Volume: calculated and measured

### Pt2Si (I4/mmm)
| source | value | notes |
|---|---|---|
| r²SCAN+SOC | 15.41 Å³/atom | calculated |
| LDA | 15.02 Å³/atom | calculated |
| PBEsol | 15.3 Å³/atom | calculated |
| HSE06 | 15.32 Å³/atom | calculated |
| MS1 | 15.16 Å³/atom | calculated |
| experiment | 15.49 Å³/atom | diffraction |

### Ag3SbS3 (P21/c)
| source | value | notes |
|---|---|---|
| r²SCAN+rVV10 | 21.39 Å³/atom | calculated |
| HSE06 | 23.09 Å³/atom | calculated |
| r2SCAN | 22.23 Å³/atom | calculated |
| experiment | 21.49 Å³/atom | diffraction |

### Cs2Ag2TiS4 (P42/mcm)
| source | value | notes |
|---|---|---|
| r2SCAN | 28.13 Å³/atom | calculated |
| LDA | 25.24 Å³/atom | calculated |
| PBEsol | 26.58 Å³/atom | calculated |
| PBE0 | 28.58 Å³/atom | calculated |
| HSE06 | 28.65 Å³/atom | calculated |
| experiment | 27.35 Å³/atom | 153 K, diffraction |

### MgCrO4 (Cmcm)
| source | value | notes |
|---|---|---|
| LDA | 11.54 Å³/atom | calculated |
| r2SCAN | 12.06 Å³/atom | calculated |
| SCAN | 11.92 Å³/atom | calculated |
| PBEsol | 12.09 Å³/atom | calculated |
| HSE06 | 12.2 Å³/atom | calculated |
| experiment | 11.78 Å³/atom | diffraction |

### C16H12Cl2HgN4O2 (P-1)
| source | value | notes |
|---|---|---|
| r²SCAN+rVV10 | 10.7 Å³/atom | calculated |
| experiment | 11.27 Å³/atom | 85 K, diffraction |

### TaS3 (C2/m)
| source | value | notes |
|---|---|---|
| r2SCAN | 20.52 Å³/atom | calculated |
| r²SCAN+rVV10 | 19.63 Å³/atom | calculated |
| r²SCAN+D4 | 19.85 Å³/atom | calculated |
| experiment | 19.46 Å³/atom | 293 K, diffraction |

### LiCSO3F3 (P21/c)
| source | value | notes |
|---|---|---|
| r²SCAN+rVV10 | 12.83 Å³/atom | calculated |
| experiment | 13.76 Å³/atom | 293 K, diffraction |
| experiment | 13.48 Å³/atom | 173 K, diffraction |

### calcite-type GaBO3
| source | value | notes |
|---|---|---|
| rev-vdW-DF2 | 8.76 Å³/atom | calculated |
| r2SCAN | 8.57 Å³/atom | calculated |
| LDA | 8.393 Å³/atom | calculated |
| B3LYP | 8.79 Å³/atom | calculated |
| HSE06 | 8.58 Å³/atom | calculated |
| experiment | 8.53 Å³/atom | 100 K, diffraction |

### Mo2NCl7 (P-1)
| source | value | notes |
|---|---|---|
| r²SCAN+U+rVV10 | 25.72 Å³/atom | calculated |
| experiment | 25.16 Å³/atom | diffraction |

### Hf5Pd9P7 (Amm2)
| source | value | notes |
|---|---|---|
| r2SCAN | 15.53 Å³/atom | calculated |
| experiment | 15.42 Å³/atom | diffraction |

### GdPt3 (Pm-3m)
| source | value | notes |
|---|---|---|
| PBEsol+U | 17.08 Å³/atom | calculated |
| PET-OMat-S (machine-learned potential) | 17.87 Å³/atom | calculated |
| r2SCAN | 17.47 Å³/atom | calculated |
| PBEsol | 16.98 Å³/atom | calculated |
| PBE | 17.81 Å³/atom | calculated |
| experiment | 17.12 Å³/atom | diffraction |

### C4H10N2O4 (P212121)
| source | value | notes |
|---|---|---|
| HSE06+D3(BJ) | 7.838 Å³/atom | calculated |
| SCAN+rVV10 | 7.538 Å³/atom | calculated |
| r²SCAN+D3(BJ)-ATM | 7.778 Å³/atom | calculated |
| LDA | 7.215 Å³/atom | calculated |
| HSE06+D3 | 7.78 Å³/atom | calculated |
| experiment | 8.11 Å³/atom | diffraction |